Calculated properties

Calculations on tetragonal YSbO₄ in No. 88 with MACE-MPA-0 (machine-learned potential) (remark: doubtful: the cell is unstable against strain in DFT) yield a C11 of 246.6 GPa, a C12 of 126.3 GPa, a C13 of 76.21 GPa, a C33 of 209.8 GPa and a C44 of 28.02 GPa.
With optB88-vdW, we obtain for tetragonal MoPtAl₂ in No. 123 (on the lattice of MoCuAl2) a D(E) averaged from about 0.2 eV below to about 0.2 eV above E_F of 0.750 states/eV per atom and a mean Fermi velocity ⟨v_F⟩ of 2.885 10⁵ m/s.
With rVV10, we obtain for trigonal PbTiS₂Se₂ in No. 156 a D(E) averaged from about 0.4 eV below to about 0.4 eV above E_F of 0.519 states/eV per atom.
With optB88-vdW, we obtain for orthorhombic PtTe₅ in No. 65 a D(E) averaged from about 0.2 eV below to about 0.2 eV above E_F of 0.325 states/eV per atom.
Experimentally, unstrained Cu2CdSnS4 (stannite, I-42m) has a = 5.587, c = 10.833 Å (300 K) and a density of 4.778 g/cm³ (300 K, X-ray). With DFT-r2SCAN, we obtain for stannite-type Cu₂CdSnS₄ (+3.6% uniaxial strain along [100]) a unit-cell edge length c of 10.74 Å, a D_calc of 4.733 g/cm3, an average nearest-neighbor distance of 2.363 Å, a minimum first-shell distance around Cd of 2.554 Å, a longest Cd–X distance (X = first-shell neighbor) of 2.554 Å and a mean strain normal to the load axis of -1.423 %.
With SevenNet-0 (machine-learned potential), we obtain for tetragonal Y₃Zn₂In in No. 123 a C44 of 19.00 GPa, a Poisson's ratio (Voigt–Reuss–Hill average) of 0.375, an aggregate compressional wave velocity V_P of 3.805 km/s, a polycrystalline shear wave velocity of 1.701 km/s and a Debye temperature from elastic wave velocities of 197.6 K.
Calculations on orthorhombic HfTaGa in No. 69 with MACE-MPA-0 (machine-learned potential) yield a lowest Γ-point phonon frequency excluding acoustic modes (imaginary reported as negative) of 55.53 cm^-1.
Calculations on orthorhombic HfSiC₂ in No. 26 (-3.6% biaxial strain in the (001) plane) with DFT-PBEsol yield an energy difference ΔE with respect to the unstrained lattice of 33.32 meV atom⁻¹ and an average in-plane stress (tensile positive) of -10.81 GPa.
With DFT (LDA), we obtain for orthorhombic Si₃Ge₂Sn in No. 44 a harmonic mean of the directional hole effective masses of 0.146 m0, an arithmetic mean of the Voigt and Reuss shear moduli of 53.72 GPa, a polycrystalline Young's modulus (Hill) of 130.9 GPa, a Poisson's ratio (Voigt–Reuss–Hill average) of 0.219 and a calculated Vickers hardness (empirical relation) of 8.111 GPa.
Calculations on Cs2CdTe2 in Ibam with DFT-PBEsol yield a calculated lowest direct bandgap of 2.010 eV.
With DFT-HSE06, we obtain for tetragonal TaCu₆Al in No. 123 (on the lattice of TaPd6Al) a calculated E_gap of 0.00 eV.
With DFT-PBEsol, we obtain for orthorhombic Li₂TiO₃ in No. 65 a direction-averaged optical dielectric constant of 5.012 and an orientationally averaged refractive index in the long-wavelength limit of 2.239.
Calculations on LiAl2TaO6 in Pnnm with DFT-HSE06 yield a calculated E_gap of 5.27 eV.
Calculations on MgZn4Se3Te2 in R3m with DFT-r2SCAN (remark: without LO-TO splitting) yield a highest-frequency Γ mode without LO–TO splitting of 288 cm^-1.
Calculations on tetragonal MoRu₄Al₃ in No. 123 with DFT-r2SCAN yield an atomic volume of 13.6 Å^3/atom.
As measured, unstrained YNiSb (F-43m) has a volume of 20.96 Å³/atom (diffraction). Calculations on half-Heusler YNiSb (-2.4% biaxial strain in the (001) plane) with DFT (LDA) yield an atomic volume of 19.2 Å^3/atom.
Calculations on LuMoO4Cl in P-1 (+2% biaxial strain in the (001) plane) with DFT-PBEsol (remark: without LO-TO splitting) yield a highest-frequency Γ mode without LO–TO splitting of 939 cm^-1.
Experiment gives unstrained SrCO3 (Pnma) a highest zone-centre phonon of 1546 cm⁻¹ (298 K, Raman spectroscopy). With BEEF-vdW, we obtain for rhombohedral SrCO₃ in No. 160 (+1% uniaxial strain along [1-100]) (remark: without LO-TO splitting) a highest-frequency Γ mode without LO–TO splitting of 1392 cm^-1.
With DFT-PBEsol, we obtain for Mg3Zn2S3Se2 in R3m (-2.25% uniaxial strain along [1-100]) (remark: without LO-TO splitting) a highest-frequency Γ mode without LO–TO splitting of 385 cm^-1.
With r²SCAN+D3(BJ), we obtain for hexagonal TiTe₂ in No. 186 (+4.5% biaxial strain in the (0001) plane) a lowest Γ-point phonon frequency excluding acoustic modes (imaginary reported as negative) of 19.54 cm^-1.
Experimentally, unstrained VS2 (P-3m1) has a highest zone-centre phonon of 390 cm⁻¹ (powder, 5 K, far-infrared absorption in a CsI pellet). Calculations on rhombohedral VS₂ in No. 166 (+1.6% biaxial strain in the (0001) plane) with HSE06+D3(BJ) (remark: without LO-TO splitting) yield a highest-frequency Γ mode without LO–TO splitting of 459 cm^-1.
Calculations on trigonal BaSr₂ZrAl₂O₉ in No. 164 with r²SCAN+SOC yield a calculated E_gap of 0.00 eV.
Calculations on PdNiGe in P4/nmm (+0.75% biaxial strain in the (110) plane) with DFT-HSE06 (remark: without LO-TO splitting) yield a highest-frequency Γ mode without LO–TO splitting of 299 cm^-1.
As measured, Ge (P63/mmc) has a highest zone-centre phonon of 299 cm⁻¹ (4-layer polytype, powder, Raman). Calculations on hexagonal-diamond Ge with GFN1-xTB (tight binding) (remark: without LO-TO splitting) yield a highest-frequency Γ mode without LO–TO splitting of 232 cm^-1.
Calculations on HgZn3S4 in P3m1 with r²SCAN+SOC yield a calculated E_gap of 1.28 eV.
Calculations on SrCuGe in P-6m2 with DFT (LDA) yield a formation enthalpy of -0.44 eV atom⁻¹.
With DFT-PBEsol, we obtain for Hg4MgS5 in R3m an atomic volume of 24.8 Å^3/atom.
Calculations on CsZnInCl6 in P312 with revTPSS (remark: doubtful: it includes the strain energy of another functional's geometry) yield a formation enthalpy of -1.37 eV atom⁻¹.
With r²SCAN+D3(BJ)-ATM, we obtain for monoclinic ScInNb₂S₈ in No. 3 (remark: doubtful) an electron effective mass m* of 0.76 m0.
With r²SCANh, we obtain for GeSiC2 in P-6m2 a calculated E_gap of 2.33 eV.
Calculations on monoclinic Cd₃Hg₃Se₂Te₄ in No. 8 (+2.4% uniaxial strain along [010]) with r²SCAN+rVV10 yield an atomic volume of 32.7 Å^3/atom.
Calculations on tetragonal Mg₂Zn₃Se₅ in No. 119 with WC yield a C13 of 54.96 GPa, a C33 of 76.76 GPa, a C44 of 24.63 GPa, a Poisson's ratio (Voigt–Reuss–Hill average) of 0.362, an aggregate compressional wave velocity V_P of 4.456 km/s and a polycrystalline shear wave velocity of 2.075 km/s.